Q: What does PBE give for the (11-20) surface of PtCoO2 (R-3m) (5.6 Å film)?
A: The mean density of states in a window of roughly ±0.2 eV centred on EF is 0.605 states/eV per atom.

Q: What does PBEsol give for Mg₂AsI (R3m, rhombohedral)?
A: The elastic constant C33 is 28.05 GPa and the elastic constant C44 is 5.61 GPa.

Q: What does RPBE+D3 give for the (010) face of ordered Mg₀.₅Zn₀.₅O (C2/m, monoclinic) (7.5 Å thick film)?
A: The theoretical direct gap Eg,dir is 0.950 eV.
Experimentally, Mg0.5Zn0.5O (alloy, P63mc) has a band gap of 4.5 eV (film).

Q: What does PBEsol give for GeScBiTe₄ (I4̄m2, tetragonal)?
A: The maximum phonon frequency at Γ (simulation cell) is 218.5 cm⁻¹.

Q: What does PBE+rVV10L give for the (11-20) surface of CoCu (R-3m) (3.7 Å film) (remark: doubtful: it includes the strain energy of another functional's geometry)?
A: The surface energy γ is 2.3 J m⁻².

Q: What does PBE give for a (101̄0) surface slab of zinc monoxide (≈11-Å-thick layer)?
A: The a is 3.281 Å, the cell length b is 5.294 Å, the mean distance to the closest neighbouring atom is 1.946 Å and the geometric thickness (center to center of the outermost atoms) is 9.521 Å.

Q: What does PW91 give for the (110) face of ordered Ge₀.₅Si₀.₅O₂ (C222₁, orthorhombic) (5.0 Å thick film)?
A: The electron affinity (EA) is 3.7 eV.

Task: estimate the MACE-MPA-0 (machine-learned potential) result for Ga₂Al₂GeO₈ (C2/m, monoclinic) (remark: without LO-TO splitting).
Answer: highest Γ-point phonon frequency 763 cm⁻¹

Task: estimate the PBE+D3(BJ) result for the (101) surface of CuO (P42/mmc) (5.0 Å film) (remark: doubtful: it includes the strain energy of another functional's geometry).
Answer: surface energy γ 1.2 J m⁻²

Task: estimate the PBE+rVV10L result for hcp Ru (P63/mmc).
Answer: theoretical energy band gap 0.0 eV
Experimentally, it has a band gap of 0 eV (hexagonal, a metal, no gap).

Task: estimate the PBEsol result for the (100) face of TiCrO₄ (Cmmm, orthorhombic) (9.6 Å thick film).
Answer: surface energy γ 0.9 J m⁻²

Task: estimate the PBE result for a (100) surface slab of hafnium(IV) oxide (thickness ~10 Å, Se replacing the outermost O atoms).
Answer: mean distance to the closest neighbouring atom 2.128 Å, geometric thickness (center to center of the outermost atoms) 10.61 Å and substituent–host NN distance in the slab 2.545 Å

Q: What does PBE give for the (112̄0) face of PbCdTe₂ (R3̄m, rhombohedral) (6.6 Å thick film) (remark: doubtful: it includes the strain energy of another functional's geometry)?
A: The surface energy γ is 0.3 J m⁻².

Task: estimate the PW91 result for the (110) face of fluorite-type cobalt disilicide (Fm3̄m, cubic) (3.8 Å thick film).
Answer: work function Φ 4.9 eV
When CoSi2 (Fm-3m) is measured, the work function is 4.55 eV (polycrystal).

Task: estimate the LDA result for a sheet of PdTaNbSe6 (Cm) (1 layer).
Answer: mean density of states in a window of roughly ±0.2 eV centred on EF 0.157 states/eV per atom

Q: What does PBE+D3(BJ) give for the neutral Te self-interstitial (Teᵢ) in ordered BiSbSe₁.₅Te₁.₅ (Cm, monoclinic) (30-atom supercell, elemental reference states)?
A: The formation enthalpy is 2.2 eV.

Q: What does HSE06@PBE give for a neutral Se monovacancy (V_Se) (site 2 of 2) in Zn₃S₂Se (P3m1, trigonal) (36-atom host supercell)?
A: The theoretical maximum bandgap in the neighbourhood of the Fermi energy is 2.489 eV and the theoretical E_gap (HOMO-LUMO) is 2.489 eV.

Q: What does LDA+U give for the (110) face of magnesium metavanadate (C2/m, monoclinic) (6.5 Å thick film)?
A: The electron affinity (EA) is 4.9 eV.

Task: estimate the PBE+D3(BJ) result for a free-standing 2D crystal of NbSTe (R3m, rhombohedral) (1 layer thick).
Answer: mean density of states in a window of roughly ±0.2 eV centred on EF 0.904 states/eV per atom

Q: What does PBEsol give for a (101̄0) surface slab of NbMo₂ (roughly 12 Å in thickness, a {211} face of the cubic parent, outermost molybdenum substituted with tungsten)?
A: The mean distance to the closest neighbouring atom is 2.623 Å, the geometric thickness (center to center of the outermost atoms) is 9.966 Å and the substituent–host NN distance in the slab is 2.515 Å.

Q: What does PBEsol give for Ge at the Al position (Ge_Al) in C15 CaAl₂ (substitution level 1/16)?
A: The mean density of states in a window of roughly ±0.4 eV centred on EF is 0.483 states/eV per atom.

Task: estimate the SevenNet-l3i5 (machine-learned potential) result for Cs3KBr4 (Im-3m) (remark: doubtful: the cell and its end members may not have kept one structure).
Answer: ΔH_mix relative to KBr (Pm3̄m) and CsBr (Pm3̄m) 14.19 meV atom⁻¹

Q: What does PET-OMat-S (machine-learned potential) give for the (100) face of ordered In₀.₂Ga₀.₈As (Imm2, orthorhombic) (4.1 Å thick film)?
A: The surface energy γ is 0.4 J m⁻².

Q: What does r2SCAN give for the (010) face of Al₅GaSb₆ (Cm, monoclinic) (6.6 Å thick film) (remark: doubtful: it includes the strain energy of another functional's geometry)?
A: The surface energy γ is 0.7 J m⁻².